We ran PBEsol on RuFeHfSr$_3$O$_9$ in P3m1, no. 156 and found that its atomic volume is 12.0 Å³/atom.

We ran SevenNet-0 (machine-learned potential) on the calcium aluminum fluoride CaAlF$_6$ in Fm-3m, no. 225 and found that its atomic volume is 17.0 Å³/atom.

We ran r2SCAN on the Pd-Pt-Sn compound Pd$_4$Pt$_4$Sn in I4/mmm, no. 139 and found that its atomic volume is 15.6 Å³/atom.

When Ta3Sn (Pm-3n) is measured, the volume is 18.36 Å³/atom (diffraction). When Ta3Sn in Pm-3n is calculated with PBEsol, the atomic volume is 18.2 Å³/atom.

When B5P2AsBi2 in P1 is calculated with HSE03, the atomic volume is 14.9 Å³/atom.

We ran PET-OMat-S (machine-learned potential) on SiGe3C4 in Cm and found that its atomic volume is 11.7 Å³/atom.

We ran PBEsol on Mg4PtSi2 in R-3m and found that its atomic volume is 20.0 Å³/atom.

When CsGeBiBr$_6$ in P312, no. 149 is calculated with r2SCAN, the atomic volume is 42.2 Å³/atom.

We ran PET-OMat-S (machine-learned potential) on the cobalt germanide CoGe$_2$ in C2/m, no. 12 and found that its atomic volume is 14.8 Å³/atom.

When the manganese nickel telluride MnNi$_3$Te$_4$ in P-43m, no. 215 is calculated with MACE-MPA-0 (machine-learned potential) (remark: not the ground state), the atomic volume is 23.0 Å³/atom.

When CuGeO3 (Pmma) is measured, the volume is 11.95 Å³/atom (diffraction). We ran LDA on orthorhombic CuGeO$_3$ (remark: not the ground state; doubtful) and found that its atomic volume is 11.4 Å³/atom.

We ran HSE06 on CaPbTe2 in P4/mmm and found that its atomic volume is 33.7 Å³/atom.

As measured, CdS (P63mc) has a volume of 25.12 Å³/atom (diffraction). We ran HSE06 on wurtzite CdS in P63mc and found that its atomic volume is 25.6 Å³/atom.

When Sn$_2$PbS$_2$Se in Cmc2$_1$, no. 36 is calculated with PET-MAD-S 1.6 (machine-learned potential), the atomic volume is 27.8 Å³/atom.

When Sr2Sb2O7 in Cmc21 is calculated with SevenNet-l3i5 (machine-learned potential), the atomic volume is 14.5 Å³/atom.

We ran PBEsol on ordered Na$_2$AgI$_{0.5}$Cl$_{2.5}$ in C2/m, no. 12 and found that its atomic volume is 22.8 Å³/atom.

We ran r2SCAN on SrTeH$_2$F$_4$ in P-1, no. 2 and found that its atomic volume is 22.0 Å³/atom.

We ran PBEsol on the cerium bromide Ce$_2$Br$_5$ in P2$_1$/m, no. 11 and found that its atomic volume is 30.6 Å³/atom.

We ran HSE06 on HfZrWIr in F-43m and found that its atomic volume is 17.7 Å³/atom.

When Ta2MoPd in P4/mmm is calculated with PBEsol, the atomic volume is 16.3 Å³/atom.

We ran PBEsol on the Nb-V-W compound Nb$_3$VW$_3$ in Cm, no. 8 and found that its atomic volume is 16.0 Å³/atom.

When Ga$_5$NP$_3$As in R3m, no. 160 is calculated with r2SCAN+D3(BJ), the atomic volume is 18.7 Å³/atom.

We ran PET-OMat-S (machine-learned potential) on GaAlS$_2$Te in Cm, no. 8 and found that its atomic volume is 25.7 Å³/atom.

When the Pt-Ni-Cu compound Pt$_5$NiCu$_6$ in Immm, no. 71 is calculated with PBEsol, the atomic volume is 12.9 Å³/atom.